First-principles data

dhcp Fe
functional: CHGNet 0.3.0 (machine-learned potential)
atomic volume: 10.2 Å^3/atom
measured: Fe (Im-3m): volume 11.84 Å³/atom (diffraction)